Calculated properties

Compound; Symmetry; System; Method; Remark; Result; experimental value
InGa2P3; I-4m2; -3.6% uniaxial strain along [100]; PBEsol; -; volume 21 Å³/atom; -
PtAs2; Pnnm; -; PET-OMat-S (machine-learned potential); -; "shear modulus (Hill average) 59.57 GPa; Young's modulus (Hill average) 155.5 GPa; Poisson's ratio (Hill average) 0.305; longitudinal speed of sound in a polycrystal 4.630 km/s; transverse speed of sound in a polycrystal 2.453 km/s; elastic Debye temperature 304.4 K"; PtAs2 (Pa-3): Debye temperature = 325 K (approximate)
zirconium iron carbide ZrFe2C; No. 225; -; PBEsol; doubtful; density of states within about 0.2 eV of the Fermi level 0.110 states/eV per atom; -
tetragonal lead(II) titanate; No. 99; (001)-plane biaxial strain: -1%; r²SCAN; -; volume 13 Å³/atom; unstrained PbTiO3 (P4mm): volume = 12.63 Å³/atom (diffraction)
titanium vanadium niobium oxide TiV2NbO8; No. 6; uniaxial [001] strain of -1.5%; PET-OMat-S (machine-learned potential); doubtful: it relaxed to a cell whose proportions differ from the given one's by over 8%; volume 18 Å³/atom; -
Ti-Ga-Al compound Ti2GaAl; No. 123; (001)-plane biaxial strain: +1.5%; LDA; -; "density of states within about 0.2 eV of the Fermi level 0.774 states/eV per atom; energy relative to the unstrained cell 4.326 meV/atom; mean in-plane stress, positive in tension 2.784 GPa"; -
zirconium titanate; No. 12; uniaxial [010] strain of +0.8%; PBEsol; -; "longest distance from O to its first shell of neighbours 2.203 Å; mean transverse strain -0.207 %"; -
FeNiB; Cm; -; PBE; -; "lattice constant a 7.176 Å; lattice constant b 4.230 Å; lattice constant c 7.084 Å; density 7.744 g/cm³; mean distance to the nearest neighbour 2.117 Å; β of the conventional cell 90.23 °"; -
Pb2AsTaO6; Pmm2; -; PBE; -; theoretical smallest direct gap 1.200 eV; -
L12 YAl3; Pm-3m; -; PBEsol; -; bulk modulus 81 GPa; -
vanadium chromium phosphide VCrP8; No. 5; -; PBEsol; -; formation energy -0.4 eV/atom; -
tungsten titanium silicide WTi3Si4; No. 25; -; TPSS; -; density of states within about 0.2 eV of the Fermi level 0.495 states/eV per atom; -
tetragonal lanthanum orthovanadate; No. 141; (100)-plane biaxial strain: +2%; PBE; -; "energy relative to the unstrained cell 9.062 meV/atom; mean in-plane stress, positive in tension 4.606 GPa"; -
iron cobalt boride FeCo2B; No. 62; -; PBE; -; "density of states within about 0.4 eV of the Fermi level 0.919 states/eV per atom; spin polarisation near the Fermi level -51.77 %; largest spin moment on one atom 2.326 μB"; -
MgIn3; P4/mmm; started as P4/mmm; PBEsol; -; density of states within about 0.2 eV of the Fermi level 0.468 states/eV per atom; -
Ru-Pt compound Ru3Pt2; No. 164; -; MACE-MPA-0 (machine-learned potential); without LO-TO splitting; highest zone-center phonon 212 cm-1; -